Simulation summary

Measurements on Pt2Si (I4/mmm) find a formation enthalpy of -190 kJ/mol, or -0.64 eV/atom (298.15 K, calorimetry). DFT (PBE) gives α-Pt2Si a ΔHf of -0.71 eV atom⁻¹.

DFT (PBE) predicts that AgAlTe2 (I-42d) has a ΔHf of -0.36 eV atom⁻¹.

DFT (PBEsol) gives ordered Sr0.25Ca0.75 (Pm-3m, no. 221) a ΔHf of 0.01 eV atom⁻¹.

In the lab, ZnS (sphalerite, F-43m) shows a formation enthalpy of -206 kJ/mol (298 K). PET-OMAD-S (machine-learned potential) predicts that wurtzite ZnS (P63mc, no. 186) (starting from the wurtzite structure) has a ΔHf of -0.83 eV atom⁻¹.

DFT (PBEsol) gives RbS2 (I4/mmm, no. 139) a ΔHf of -0.54 eV atom⁻¹.

DFT (PBE) gives AgCu2Sb (P-6m2, no. 187) a ΔHf of 0.17 eV atom⁻¹.

DFT (PBEsol) predicts that CaSi2Ge2 (P-3m1) has a ΔHf of -0.15 eV atom⁻¹.

SevenNet-l3i5 (machine-learned potential) gives TaNb2CN2 (P-6m2) a ΔHf of -0.76 eV atom⁻¹.